Calculated properties

According to SevenNet-l3i5 (machine-learned potential), Ca2SiCO6 (space group R32, rhombohedral) (-1.2% (0001) biaxial strain) has an atomic volume of 13.4 A^3/atom.
At the Tersoff (force field) level, CSi2 (space group P-3m1, trigonal) shows an atomic volume of 12.8 A^3/atom.
According to DFT (PBEsol), ordered Cd0.75Zn0.25Te (space group Pm, monoclinic) has an atomic volume of 32.7 A^3/atom.
At the PET-MAD-S 1.6+D3(BJ) (machine-learned potential) level, Cd6S3Se2Te (space group Cm, monoclinic) (+0.8% axial strain in the [010] direction) shows an atomic volume of 27.6 A^3/atom.
At the DFT (PBE) level, InCuCs2Br6 (space group I4/mmm, tetragonal) shows an atomic volume of 35.0 A^3/atom.
At the rev-vdW-DF2 level, ordered Ge0.25Sn0.75O (space group Cm, monoclinic) shows an atomic volume of 17.1 A^3/atom.
At the DFT (PBEsol) level, AlAg (space group R-3m, rhombohedral) shows an atomic volume of 16.2 A^3/atom.
According to DFT (PBEsol), AlInNSb (space group Cm, monoclinic) has an atomic volume of 19.5 A^3/atom.
According to DFT (PBE), V2CuAuSe4 (space group P-6m2, hexagonal) has an atomic volume of 19.4 A^3/atom.
At the PET-OMat-S (machine-learned potential) level, Cd2Ge (space group Fm-3m, cubic) shows an atomic volume of 24.1 A^3/atom.
According to DFT (PBEsol), BiInAg4 (space group R3, rhombohedral) has an atomic volume of 20.1 A^3/atom.
At the DFT (PBEsol) level, Ni2FeMoP2 (space group Amm2, orthorhombic) (-1% (001) biaxial strain) shows an atomic volume of 11.3 A^3/atom.
At the DFT (PBE) level, NiFeMn (space group I4mm, tetragonal) (remark: not the ground state) shows an atomic volume of 11.1 A^3/atom.
According to DFT (PBEsol), Sn2ZnO5 (space group Cmcm, orthorhombic) has an atomic volume of 13.2 A^3/atom.
According to PET-OMat-S (machine-learned potential), ordered Mg0.5Zn0.5O (space group P4/mmm, tetragonal) (-3% axial strain in the [110] direction) has an atomic volume of 9.9 A^3/atom.
At the Stillinger-Weber (force field) level, ZnHg2S2Se (space group Imm2, orthorhombic) shows an atomic volume of 24.3 A^3/atom.
At the SevenNet-l3i5 (machine-learned potential) level, Ag2Cu2Al3 (space group I4mm) (remark: doubtful: it relaxed to a cell whose proportions differ from the given one's by over 8%) shows an atomic volume of 15.2 A^3/atom.
At the r2SCAN+rVV10 level, PbGe (space group F-43m, cubic) (+0.8% axial strain in the [111] direction) shows an atomic volume of 31.9 A^3/atom.
According to MACE-MPA-0 (machine-learned potential), AlCo2Ir (space group Immm, orthorhombic) has an atomic volume of 12.5 A^3/atom.
According to PET-OMAD-S+D3(BJ) (machine-learned potential), PZT 50/50 (space group P4mm, tetragonal) (+0.8% (001) biaxial strain) has an atomic volume of 13.1 A^3/atom.
According to DFT (PBE), ordered Cd0.2Zn0.8Te (space group I-4m2, tetragonal) (+1% (001) biaxial strain) has an atomic volume of 31.1 A^3/atom.
According to RPBE, α-cristobalite silica has an atomic volume of 14.2 A^3/atom. As measured, it has a volume of 14.35 Å³/atom (diffraction).
According to MACE-MPA-0+D3(BJ) (machine-learned potential), t-tellurium (+2% axial strain in the [11-20] direction) (remark: doubtful: it relaxed to a cell whose proportions differ from the given one's by over 8%) has an atomic volume of 30.9 A^3/atom. In the lab, unstrained Te (P3121) shows a volume of 33.94 Å³/atom (diffraction).
At the DFT (PBEsol) level, PtCo5Fe4 (space group Cmmm, orthorhombic) shows an atomic volume of 11.6 A^3/atom.
According to PET-OMat-S (machine-learned potential), Al2Ga2InSb5 (space group R3m, rhombohedral) has an atomic volume of 31.4 A^3/atom.
According to DFT (PBEsol), AlCoMnNb (space group F-43m, cubic) (-0.5% (001) biaxial strain) has an atomic volume of 12.7 A^3/atom.
According to DFT-LDA, GaBPSb (space group P3m1) (-1.6% biaxial strain in the (10-10) plane) has an atomic volume of 18.1 A^3/atom.
At the PET-MAD-S 1.6 (machine-learned potential) level, Si2CGe (space group Cm) shows an atomic volume of 15.1 A^3/atom.
According to DFT (PBEsol), InAu5 (space group Pmm2, orthorhombic) has an atomic volume of 17.8 A^3/atom.
According to DFT (PBEsol), PrPt4In (space group F-43m) (+1% biaxial strain in the (001) plane) has an atomic volume of 18.2 A^3/atom.
At the rev-vdW-DF2 level, ScBN2 (space group P-62m, hexagonal) shows an atomic volume of 10.7 A^3/atom.
According to MACE-MPA-0 (machine-learned potential), alpha-silicon nitride (space group P31c, trigonal) (-0.75% (0001) biaxial strain) has an atomic volume of 10.5 A^3/atom. Experimentally, unstrained Si3N4 (P31c) has a volume of 10.49 Å³/atom (diffraction).